Calculated properties

When TaCrC2 in R-3m, #166 is calculated with SevenNet-l3i5 (machine-learned potential), the atomic volume is 9.9 A^3/atom.
We ran r2SCAN meta-GGA on MgMn6Sn6 in P6/mmm, #191 (opposite spins on successive (10-11) layers) and found that its magnetic moment per atom is 0.00 Bohr magnetons per atom.
When CsPt2Se3 in R-3m, #166 (biaxially strained by +1% in the (10-10) plane) is calculated with DFT-LDA, the c is 20.69 Å, the D_calc is 7.696 g/cm³, the mean NN distance is 2.617 Å, the distance from selenium to the closest atom in its first coordination shell is 2.433 Å, the first-shell Se bond distance (max.) is 2.512 Å and the strain component in the direction normal to (10-10) is -0.613 %.
We ran DFT (PBEsol) on LaCoO2S in Pmm2 and found that its atomic volume is 14.6 A^3/atom.
When Al3As2Sb in C222, #21 is calculated with SevenNet-l3i5 (machine-learned potential), the vL (polycrystal) is 5.055 km s⁻¹, the transverse elastic wave velocity in the polycrystal is 2.657 km s⁻¹ and the ΘD (elastic) is 298.2 K.
We ran r2SCAN meta-GGA on HfZrNbN3 in P3m1, #156 (+3.6% biaxial strain in (10-10), no Poisson relaxation) and found that its calculated Eg is 0.00 eV.
We ran GW (G0W0@LDA) on GeSiO4 in Cmmm, #65 (biaxially strained by +3% in the (001) plane) and found that its calculated Eg is 5.03 eV.
We ran GW (G0W0@PBE) on ScIn3N4 in P3m1, #156 and found that its calculated minimum direct energy gap is 1.035 eV.
We ran DFT (PBE) on TiPdSi2 in P21/m, #11 (at 6 gigapascals) and found that its electronic DOS in a window of about ±0.2 eV centered on the Fermi energy is 0.322 states/eV per atom.
We ran r2SCAN meta-GGA on AgPO3 in R-3c, #167 and found that its atomic volume is 9.0 A^3/atom. When AgPO3 (P21/c) is measured, the volume is 13.24 Å³/atom (293 K, diffraction).
We ran DFT-LDA on GaSiGe2 in P1, #1 (P1 ordered phase, 62% dissimilar pairs) and found that its atomic volume is 17.1 A^3/atom.
We ran SevenNet-0 (machine-learned potential) on Sn2SiGeO8 in Cmmm, #65 and found that its VRH shear modulus G is 108.7 GPa and its Young's modulus E in the Hill approximation is 279.4 GPa.